Within r²SCAN, from the Fermi surface, Y5Ru2 (space group C2/c) is found to have a mean plasma frequency of 1.79 eV.

Within DFT (r2SCAN), RbPN2 (space group I-42d) is found to have an energy of formation of -0.64 eV/atom.

BaPdP (space group P63/mmc) was studied in DFT (r2SCAN), where its least plasma energy over polarisations equals 1.13 eV, its share of sunlight that a flat surface absorbs equals 49 %, its plasmonic quality −ε1/ε2 at 633 nm equals 0.00, its reflectance at 633 nm equals 45 %, its transmittance of daylight through a film 10 nm thick equals 53 % and its contrast of the reflectance between polarisations at 633 nm equals 14 points.

AgMoO2(AsO4) (space group Pbca) was studied in r²SCAN with independent particles and HSE06's gap, where its electronic permittivity by independent particles equals 4.36, its Abbe number equals 13.1, its spread of the onset of absorption between polarisations equals 0.12 eV, its limiting solar efficiency of a film 500 nm thick equals 4.3 % and its absorption coefficient at 589 nm equals 0.00 per μm.

NiRuIr (space group Imm2) was studied in DFT (r2SCAN), where its volume equals 12.8 Å³/atom.

Within DFT (r2SCAN), Sm3BiO7 (space group Cmcm) is found to have a density of 7.94 g/cm³.

WC-type RuB was studied in DFT (r2SCAN), where its calculated band gap equals 0.00 eV.

Within DFT (PBEsol), Ba2Au3Zn (space group P-6m2) is found to have a resistivity at 300 K of a square wire 8 nm wide of 55.2 μΩ cm.

Na2Tl2SiSe4 (space group C2/c) was studied in r²SCAN+rVV10, where its density equals 5.40 g/cm³, its energy above competing phases equals 10 meV/atom and its cohesive energy equals 3.33 eV/atom.

Within rev-vdW-DF2, KAsS2 (space group Cc) is found to have a density of 2.59 g/cm³ and an energy above competing phases of 23 meV/atom.

YPt2 (space group Fd-3m) was studied in DFT (PBEsol), where its phonon-limited resistivity at 300 K equals 53.7 μΩ cm.

KAu2 (space group P6/mmm) was studied in DFT (r2SCAN), where its density equals 8.60 g/cm³, its cohesive energy equals 2.81 eV/atom and its states at Fermi level equals 0.20 per eV per atom.

Within DFT (PBEsol), TaWN2 (space group P-6m2) is found to have a resistivity at 300 K of a square wire 8 nm wide of 30.3 μΩ cm.

Within a learned potential, harmonic, on a structure that the potential relaxed and DFT didn't, Rb2SrF4 (space group I4/mmm) is found to have a lowest optical phonon at Γ (negative if imaginary) by a learned potential of -53 cm⁻¹, a highest phonon at Γ without the LO shift by a learned potential of 414 cm⁻¹, a lowest phonon among the waves that double the cell (negative if imaginary) by a learned potential of -84 cm⁻¹, a most imaginary phonon (negative, or 0 if there is none) by a learned potential of -84 cm⁻¹ and a top of the phonon spectrum by a learned potential of 476 cm⁻¹.

BaAuGe (space group P2_13) was studied in DFT (r2SCAN), where its energy of formation equals -0.73 eV/atom.

Within r²SCAN+rVV10, Y7Mg3Ru4Cl2 (space group P4mm) is found to have a spin polarisation of the current, negative for the minority spin of 0.0 %, a root-mean-square Fermi velocity of 3.25 10⁵ m/s, a lowest plasma frequency of any direction of 0.40 eV, a resistivity times mean free path of 26.9 10⁻¹⁶ Ω m², a resistivity times mean free path, along the best axis of 18.2 10⁻¹⁶ Ω m² and a resistivity times mean free path, along the worst axis of 610.3 10⁻¹⁶ Ω m².

YPdIn2 (space group Cmcm) was studied in DFT (r2SCAN), where its density equals 8.02 g/cm³, its energy above competing phases equals 8 meV/atom, its cohesive energy equals 4.02 eV/atom and its states at Fermi level equals 0.39 per eV per atom.

CrF6 (space group R-3) was studied in mBJ, where its calculated excess of the least direct gap over the band gap in mBJ equals 0.04 eV.

In the lab, InSe (R3m) shows a band gap of 1.35 eV (at an unstated temperature, from exciton peaks in transmission). rhombohedral InSe was studied in DD-r²SCANH with spin-orbit coupling, where its calculated band gap equals 1.43 eV.

Ba2NpS6 (space group I-4m2) was studied in time-dependent LDA, where its main peak of electron energy loss by TDDFT equals 23.0 eV.

Within the Bethe-Salpeter equation (on r²SCAN's bands), antifluorite Na2S is found to have a binding energy of the lowest singlet exciton by the Bethe-Salpeter equation of 0.472 eV, a height of the first bright exciton above the lowest singlet of 0.000 meV, a separation of the lowest singlet from the first that isn't dark of 0.000 meV, a total oscillator strength of the first bright exciton of 4.58 per nm³, a best-polarised oscillator strength of the first bright exciton of 4.6 per nm³ and a height of the lowest singlet exciton above the lowest triplet of 79.5 meV.

Within DFT (r2SCAN), BaYIO6 (space group P312) (remark: without LO-TO splitting) is found to have a top optical phonon of 694 cm-1.

Within DFT (r2SCAN), RbTe (space group P-62m) is found to have a net moment of 0.00 μB/atom.

Within DFT (r2SCAN), LaAcAl2O6 (space group P4/mmm) (temperature: 300, grain: 20) is found to have a lattice thermal conductivity in its best direction at 300 K by the Boltzmann equation in r2SCAN of 12.70 W/(m K), a mean lattice thermal conductivity with one isotope of each element at 300 K by the Boltzmann equation in r2SCAN of 11.91 W/(m K), a share of the heat-carrying phonons' scattering that is by four-phonon collisions at 300 K by the Boltzmann equation in r2SCAN of 8 % and a free path beyond which half of the heat is carried at 300 K by the Boltzmann equation in r2SCAN of 5.7 nm.